## orthorhombic Fe<sub>2</sub>PdAl<sub>2</sub>B<sub>2</sub> (Cmmm, #65), under biaxial strain of -2.4% in the (001) plane, other dimensions fixed
PBEsol results
mean nearest-neighbour (NN) spacing: 2.092 Å
minimum first-shell coordination distance d<sub>min</sub> of Pd: 2.578 Å
distance from Pd to its farthest first-shell neighbor: 2.815 Å

## rhombohedral SrWF<sub>6</sub> (R-3m, #166)
LDA results
remark: doubtful: the cell is unstable against strain in DFT
elastic constant C<sub>44</sub>: 16.55 GPa
ν<sub>H</sub>: 0.395
v<sub>L</sub> (polycrystal): 4.497 km s⁻¹
polycrystalline transverse sound velocity: 1.870 km s⁻¹
Debye temperature from elastic constants: 271.2 K

## K4Cd4As2BiSb (I4mm)
HSE06 results
unit-cell edge length a: 6.677 Å
c-axis length: 16.44 Å
crystal density: 4.922 g/cm³
mean nearest-neighbour (NN) spacing: 3.096 Å
minimum first-shell coordination distance d<sub>min</sub> of K: 3.513 Å
distance from K to its farthest first-shell neighbor: 3.815 Å

## stannite Cu2ZnSiTe4 (I-42m)
evGW0@r²SCAN results
calculated direct band gap: 0.955 eV
observed: band gap 1.47 eV (stannite, 300 K, direct)

## Pb2Zn4SSe5 (Cm)
r²SCANh results
calculated bandgap: 2.06 eV

## trigonal Fe<sub>2</sub>Ga<sub>2</sub>Te<sub>5</sub> (P-3m1, #164)
LDA results
remark: not the ground state
total magnetic moment per atom: 0.31 μB per atom

## NbRuCo4 (F-43m), +1.5% biaxial strain in the (111) plane
PBEsol results
average DOS within approximately ±0.2 eV of the Fermi level: 1.330 states/eV per atom
spin polarisation in the vicinity of the Fermi level: -43.65 %
largest local spin magnetic moment μ<sub>spin</sub>: 1.434 μ_B
magneto-crystalline anisotropy energy per atom (positive values indicate an easy axis): -0.026 meV atom⁻¹
magneto-crystalline anisotropy energy (MAE) per volume (positive values favour an easy axis): -0.349 MJ/m³
orbital moment of the most magnetic element: 0.067 μ_B

## monoclinic C<sub>6</sub>Br<sub>4</sub>O<sub>6</sub>Ru<sub>2</sub> (C2/m, #12)
r²SCAN+rVV10 results
remark: doubtful
orientationally averaged effective hole mass (harmonic average): 5.112 m₀

## rutile NbO2 (P42/mnm)
mBEEF results
cell volume per atom: 11.7 Å^3/atom
observed: NbO2 (I41/a): volume 11.68 Å³/atom (diffraction)

## orthorhombic Sr<sub>3</sub>SiSe (Imma, #74)
r2SCAN results
cell volume per atom: 37.1 Å^3/atom

## cubic NpMn<sub>2</sub> (Fd-3m, #227)
r²SCAN-L results
remark: doubtful
cell volume per atom: 14.5 Å^3/atom

## tetragonal Sr<sub>2</sub>CaRuO<sub>6</sub> (I4/m, #87)
LDA results
total magnetic moment per atom: 0.17 μB per atom